First-principles data

Ba2PtLiAs2 (space group Amm2)
functional: vdW-DF2
remark: doubtful
near-Fermi-level density of states (DOS, window half-width ≈ 0.4 eV): 0.363 states/eV per atom

rhombohedral thallium arsenic selenide (Tl3AsSe3) (space group R3m)
functional: HSE06@PBE
theoretical direct band gap: 0.719 eV
measured: band gap = 1.3 eV

wurtzite cadmium(II) telluride
functional: DFT-r2SCAN
theoretical E_gap: 1.20 eV
measured: CdTe (P63mc): band gap = 1.47 eV (film, UV-Vis absorption)

Co2HfSi2 (space group I4/mmm), (100) surface, 7.4 Å film
functional: DFT-PBE
near-Fermi-level density of states (DOS, window half-width ≈ 0.2 eV): 0.957 states/eV per atom

rhombohedral NaCrSe2 (space group R-3m), (11-20) facet, film thickness 5.6 Å
functional: DFT-PBEsol
work function φ: 4.00 eV

orthorhombic CoAgSn2 (space group Pmn2_1)
functional: DFT-r2SCAN
near-Fermi-level density of states (DOS, window half-width ≈ 0.2 eV): 0.536 states/eV per atom

Sr2Pb2O3S (space group Fmm2), neutral O vacancy (site 1 of 2), 32-atom cell
functional: rev-vdW-DF2
mean radial displacement of the defect's first coordination shell (positive outward): 0.087 Å

Ca2TiSnO6 (space group I4/m)
functional: LDA+U
effective mass of electrons: 0.59 m_e